Simulation summary

| Formula | Symmetry | System | observed | Theory | Remark | Result |
|---|---|---|---|---|---|---|
| Y3Sc3Ga2N8 | R3m | - | - | HISS+SOC | - | theoretical min. direct gap 2.493 eV; orientationally averaged effective hole mass (harmonic average) 0.585 m0 |
| La6FeCoSn2 | I4mm | -3% uniaxial strain along [100] | - | optB86b-vdW | - | theoretical electronic band gap 0.00 eV |
| PdRu5Ge3 | Amm2 | - | - | MACE-MPA-0 (machine-learned potential) | - | formation enthalpy -0.03 eV per atom |
| CrPt9Ag2 | P4/mmm | spins ferromagnetic | - | PBEsol | - | theoretical electronic band gap 0.00 eV |
| LiPO2 | P21/m | - | - | TM | - | orientationally averaged effective hole mass (harmonic average) 1.499 m0 |
| Ta3Al | P4/mmm | - | - | MACE-MPA-0 (machine-learned potential) | - | elastic stiffness coefficient c44 83.00 GPa; Poisson's ratio (Voigt–Reuss–Hill average) 0.343; longitudinal sound velocity vl (polycrystalline) 4.437 km s⁻¹; shear sound speed (polycrystalline) 2.167 km s⁻¹; θD from the mean sound velocity 279.7 K |
| B1 LaN | - | - | - | PBEsol | - | Hill-averaged shear modulus GH 69.23 GPa; Young's modulus (Voigt–Reuss–Hill average) 176.2 GPa; elastic stiffness coefficient c11 219.9 GPa; elastic stiffness coefficient c12 83.98 GPa; elastic stiffness coefficient c44 70.10 GPa; Poisson's ratio (Voigt–Reuss–Hill average) 0.273 |
| V4AuAlB2 | P-6m2 | on the lattice of V4AuAlC2 | - | PBEsol | - | K0 215 GPa |
| WCo4NiSi9 | R3m | -3.6% uniaxial strain along [1-100], other dimensions held | - | HISS | - | theoretical electronic band gap 0.00 eV |
| Cu4CdHgBr8 | Amm2 | - | - | GFN1-xTB (tight binding) | doubtful | orientationally averaged effective hole mass (harmonic average) 3.616 m0 |
| C7H5Bi | Pc | - | - | HSE06+D3 | - | theoretical electronic band gap 1.99 eV |
| Ru4Nb3C6 | R-3m | - | - | PET-OMAD-S (machine-learned potential) | - | formation enthalpy -0.08 eV per atom |
| Pd4CoNiIn6 | I4/mmm | - | - | AM05 | - | DOS within ~0.4 eV of EF 0.503 states/eV per atom; spin polarization ratio near the Fermi energy -17.82 %; highest spin magnetic moment among all atomic sites 0.764 μ_B |
| SrGeTe2 | P4/mmm | - | - | LDA | - | theoretical electronic band gap 0.81 eV |
| VMo2S4 | C2/m | -1.2% uniaxial strain along [001] | unstrained VMo2S4 (C2/m): volume = 16.03 Å³/atom (diffraction) | SevenNet-l3i5 (machine-learned potential) | - | cell volume per atom 16.2 Å³ per atom |
| KVCl6 | F-43m | - | - | PBEsol | doubtful | effective mass of electrons 1.53 m0 |
| Si2HfVN4 | R3m | - | - | v2-sregTM | - | magnetization M 0.16 μB per atom |
| Sr3NiO4 | Pm-3m | on the lattice of Sr3PbO4 | - | r2SCAN+rVV10 | - | orientationally averaged effective hole mass (harmonic average) 0.947 m0; highest spin magnetic moment among all atomic sites 1.641 μ_B |
| As2SSe2 | R-3m | - | - | r2SCAN+D3(BJ) | - | cell volume per atom 22.0 Å³ per atom |
| Ga4Al4Se7S | P3m1 | +4.5% biaxial strain in the (0001) plane | - | HISS | - | theoretical electronic band gap 1.27 eV |
| Hf2ZrGeO8 | C2/m | - | - | PBEsol | - | orientationally averaged effective hole mass (harmonic average) 2.019 m0 |
| Ti2FeIr2CuGa2 | I222 | - | - | PBEsol | - | theoretical electronic band gap 0.00 eV |
| Mn5In2Al | I4/mmm | - | - | MACE-MPA-0 (machine-learned potential) | doubtful: it relaxed to a cell whose proportions differ from the given one's by over 8% | Hill-averaged shear modulus GH 51.02 GPa; Young's modulus (Voigt–Reuss–Hill average) 131.5 GPa; elastic stiffness coefficient c11 173.4 GPa; elastic stiffness coefficient c12 42.07 GPa; elastic stiffness coefficient c13 92.33 GPa; elastic stiffness coefficient c33 131.7 GPa |
| Cr2Se2ClI | Pmm2 | +3% biaxial strain in the (001) plane | - | MVS | - | magnetization M 1.00 μB per atom |
| rhombohedral graphite (C) | R-3m | +2.4% uniaxial strain along [1-100] | unstrained C (R-3m): volume = 8.74 Å³/atom (diffraction) | r2SCAN+rVV10 | - | cell volume per atom 8.9 Å³ per atom |
| B2 RhGa | - | - | volume = 13.55 Å³/atom (diffraction) | SevenNet-l3i5 (machine-learned potential) | - | cell volume per atom 14.1 Å³ per atom |
| Ni3Te4 | R-3m | at 5 GPa | - | HSE06 | - | DOS within ~0.2 eV of EF 0.514 states/eV per atom |
| BaAl2GeO6 | R-3 | - | - | LDA | - | orientationally averaged effective hole mass (harmonic average) 1.862 m0 |
| AgPS | Pnma | - | - | r2SCAN | - | cell volume per atom 20.7 Å³ per atom |
| double perovskite LiLa2NbO6 | - | - | - | SevenNet-0 (machine-learned potential) | - | K0 95 GPa |
| NiMnSb2O8 | Cmmm | - | - | r2SCAN | - | formation enthalpy -1.65 eV per atom |
| NpGa3 | Pm-3m | - | - | HSE06 | - | magnetization M 0.00 μB per atom |